First-principles data

| formula | symmetry | system | functional | remark | mean atomic volume [Å3/atom] | observed |
|---|---|---|---|---|---|---|
| KF | Fm-3m | +2.4% biaxial strain in the (001) plane | r2SCAN+D3(BJ) | - | 19.2 | unstrained KF (Fm-3m): volume = 19.11 Å³/atom (diffraction) |
| Mo3Ru5 | Pmm2 | - | DFT (r2SCAN) | - | 14.3 | - |
| MnFe2Pt3Ni6 | Pmm2 | - | PET-OMat-S (machine-learned potential) | - | 12.5 | - |
| Cd3Be3SSe5 | P3m1 | - | PET-OMAD-S (machine-learned potential) | - | 21.7 | - |
| CuGaCl4 | C2/m | - | MACE-MPA-0+D3(BJ) (machine-learned potential) | - | 22.4 | CuGaCl4 (P-42c): volume = 24.90 Å³/atom (288 K, diffraction) |
| Mg2Cd4ZnS7 | R-3m | +2% biaxial strain in the (0001) plane | DFT (r2SCAN) | - | 19.4 | - |
| Ru6Ge2Si | P-6 | -1% biaxial strain in the (0001) plane | PET-OMAD-S (machine-learned potential) | - | 13.6 | - |
| P4SeS5 | Cm | at 1 GPa | PBE+D3(BJ) | - | 18.4 | - |
| BaCaNI | Pmm2 | at 1 GPa | DFT (PBE) | - | 34.0 | - |
| Zr2TiGeO8 | Cm | - | SevenNet-0 (machine-learned potential) | - | 13.7 | - |
| rutile VO2 | P4_2/mnm | -1% uniaxial strain along [001] | PET-OMat-S (machine-learned potential) | doubtful: it relaxed to a cell whose proportions differ from the given one's by over 8% | 10.3 | unstrained VO2 (P42/mnm): volume = 9.77 Å³/atom (diffraction) |
| CoNi2AgAl4 | Pmmm | - | SevenNet-l3i5 (machine-learned potential) | doubtful: it relaxed to a cell whose proportions differ from the given one's by over 8% | 13.1 | - |
| Sr2BiNbO6 | P4/mmm | - | DFT (PBEsol) | - | 15.3 | - |
| TiC | P6_3/mmc | - | DFT (PBE) | - | 12.1 | TiC (Fm-3m): volume = 10.13 Å³/atom (diffraction) |
| NiZrO3 | R-3 | - | DFT (PBEsol) | - | 11.1 | - |
| CdZn4Se5 | I-4m2 | +1.6% uniaxial strain along [110] | PET-OMat-S (machine-learned potential) | - | 24.9 | - |